- ordered Mg0.5Hg0.5O (space group R-3m): HSE06 calculated band gap 3.2 eV
- Ga2Se2S (space group Cc): HSE06 calculated band gap 2.7 eV
- Tl2PtI6 (space group P2_1/c): HSE06 calculated band gap 1.3 eV
- TbBS3 (space group Pna2_1): HSE06 (remark: 4f levels left out) calculated band gap 3.3 eV
- LaZrSi (space group P4/nmm): r2SCAN calculated band gap 0.0 eV
- KSiBO4 (space group I-4): HSE06 calculated band gap 7.2 eV
- Sc2GeBr2 (space group R-3m): QSGW calculated band gap 0.6 eV
- In2GaAs3 (space group I-4m2): HSE06+D3 calculated band gap 0.8 eV
- NaLiBa2H6 (space group Fm-3m): an optimally tuned hybrid with spin-orbit coupling calculated band gap 4.1 eV
- B2SeS (space group P2/m): HSE06 calculated band gap 2.7 eV
- α-MgCl2 (space group R-3m): HSE06 calculated band gap 7.0 eV [measured: band gap = 9.2 eV]
- Au3NbTe4 (space group P-43m): DD-r2SCANH with spin-orbit coupling calculated band gap 1.5 eV
- CdW2O2S5 (space group C2): HSE06 calculated band gap 2.2 eV
- Ca2CdAs2 (space group Cmc21): HSE06 calculated band gap 1.6 eV [measured: band gap = 1.0 eV (UV/vis absorption)]
- NaGaTe2 (space group I-42d): HSE06 calculated band gap 2.3 eV
- Ba2PbHfO6 (space group Fm-3m): HSE06 calculated band gap 3.9 eV